rhombohedral SrTaO3 (R-3m, No. 166) / r²SCAN+rVV10 / atomic volume 13.0 Å^3/atom
NbSiC2, (11-20) thin film, approximately 8 Å thick, with Ta on the outermost Nb sites / GGA-PBEsol / workfunction 4.18 eV
MgAg2 (Cmcm) / WC / electronic DOS in a window of about ±0.2 eV centered on the Fermi energy 0.324 states/eV per atom
Mg2Cd2ZnHgO6 (Cm) / r²SCAN (remark: doubtful) / directional harmonic mean hole mass ⟨1/mh*⟩⁻¹ 0.623 m₀
monoclinic CoZn3O4 (Pm, No. 6), Al on the Zn site (Al_Zn) (site 3 of 3), 1-in-12 replacement / GGA-PBEsol (remark: doubtful) / electronic DOS in a window of about ±0.4 eV centered on the Fermi energy 0.164 states/eV per atom
(010) orthorhombic Zr2CSi surface (Pmc21, No. 26), thickness t = 5.0 Å / r²SCAN / electronic DOS in a window of about ±0.2 eV centered on the Fermi energy 0.802 states/eV per atom
monoclinic BaSrIn2O5 (Cm, No. 8) / GGA-PBE / average distance between Ba and its 7 nearest neighbours 2.778 Å / average distance between Sr and its 7 nearest neighbours 2.712 Å
CoNiPd2Ge2Si2 (Pm) / GGA-PBE / average distance between Ni and its 10 nearest neighbours 2.663 Å / average distance between Pd and its 10 nearest neighbours 2.650 Å
YTh3P8 (Pm), Cl substituting for P (site 7 of 8), 1 in 16 / SevenNet-0 (machine-learned potential) / substitutional energy -1.98 eV
(110) tetragonal Li4SrN2 surface (I41/amd, No. 141), thickness t = 4.0 Å / SCAN (remark: doubtful: it includes the strain energy of another functional's geometry) / surface formation energy 1.51 J/m²
(11-20) trigonal ordered InAs0.5Sb0.5 surface (P3m1, No. 156), thickness t = 6.7 Å / CHGNet 0.3.0 (machine-learned potential) / surface formation energy 0.13 J/m²
(001) rock-salt MgO surface, thickness t = 8.3 Å / LDA / ionization energy 5.51 eV; vs lab value: MgO (Fm-3m): ionisation energy 6.7 eV (MIES)
(001) cubic PdSe2 surface (Pa-3, No. 205), thickness t = 6.3 Å / GGA-PBEsol (remark: doubtful: it includes the strain energy of another functional's geometry) / surface formation energy 0.45 J/m²
(10-10) rhombohedral CoAl surface (R-3m, No. 166), thickness t = 5.4 Å / r²SCAN (remark: doubtful: it includes the strain energy of another functional's geometry) / surface formation energy 1.75 J/m²
(100) tetragonal PtPdSi surface (I-4m2, No. 119), thickness t = 8.1 Å / r²SCAN / electronic DOS in a window of about ±0.2 eV centered on the Fermi energy 0.391 states/eV per atom
rhombohedral YSc2Al2N5 (R3m, No. 160), neutral Al vacancy (V_Al) (site 1 of 2), 40-atom cell, chemical potentials of the pure elements / SevenNet-0 (machine-learned potential) / formation enthalpy 6.50 eV
BN (F-43m), (110) surface, 8.9 Å film / GGA-PBE (remark: doubtful: it includes the strain energy of another functional's geometry) / surface formation energy 3.10 J/m²
monoclinic MgSn3O4 (Cm, No. 8) / r²SCAN+D3(BJ)-ATM (remark: doubtful: it includes the strain energy of another functional's geometry) / formation energy from the elements -1.52 eV/atom
(11-20) rhombohedral ordered ZnS0.5Se0.5 surface (R3m, No. 160), thickness t = 5.8 Å / HSE06@PBE / calculated band gap Eg 3.15 eV
(11-20) rhombohedral Ti2Pt2GeSi surface (R3m, No. 160), thickness t = 10.4 Å / r²SCAN / calculated band gap Eg 0.21 eV
monoclinic LaTaO4 (P21/c, No. 14), Zr on the Ta site (Zr_Ta), 1-in-4 replacement / GGA-PBE / unit cell dimension a 7.771 Å / b-axis lattice constant 5.589 Å / unit-cell parameter c 7.898 Å / ⟨d⟩ from the doped site to its 6 NNs 2.106 Å / volume change per atom 1.189 %
AlPN2, two-dimensional structure / GGA-PBEsol / electron affinity 4.52 eV
rhombohedral GeSc2Se2Te2 (R3m, No. 160), Br on the Se site (Br_Se) (3-fold site), 1-in-8 replacement / r²SCAN / electronic DOS in a window of about ±0.4 eV centered on the Fermi energy 0.273 states/eV per atom
orthorhombic Lu2FeNi3B4C2 (C222, No. 21) / LDA / average distance between Fe and its 4 nearest neighbours 1.969 Å
SnPbPt2S3Se5, two-dimensional structure / MS2 (remark: doubtful) / ionization energy 5.99 eV
monoclinic W5Mo2 (C2/m, No. 12) / PET-OMat-S (machine-learned potential) / atomic volume 16.1 Å^3/atom
scheelite-type SrMoO4 (I41/a), (001) surface, 9.1 Å film / PBE0@PBE / calculated Eg^dir 6.241 eV
LaNiC2 (Amm2), (010) surface, 9.1 Å film / GGA-PBE / workfunction 3.38 eV
clausthalite (PbSe) / PET-MAD-S 1.6 (machine-learned potential) / isotropic aggregate VP 3.088 km s⁻¹ / polycrystalline transverse sound velocity 1.651 km s⁻¹ / θD from elastic constants 177.5 K; vs lab value: longitudinal speed of sound 3220 m/s (NaCl type), transverse speed of sound 1760 m/s, or 1.76 km/s (NaCl type), Debye temperature 138 K (cubic, single crystal)
Sc2Au2SnGe (P-4m2) / r²SCAN / formation energy from the elements -0.81 eV/atom
rhombohedral Bi (R-3m), (11-20) surface, 9.2 Å film / GGA-PBE / surface formation energy 0.31 J/m²; vs lab value: Bi (phase not stated): mean surface energy 0.55 J/m² (523 K, approximate value)
(11-20) hexagonal FeSe surface (P63/mmc, No. 194), thickness t = 3.7 Å / r²SCAN (remark: doubtful) / workfunction 4.97 eV; vs lab value: FeSe (P4/nmm): work function 5.05 eV (on the (001) face, by laser photoemission, on a cleaved crystal)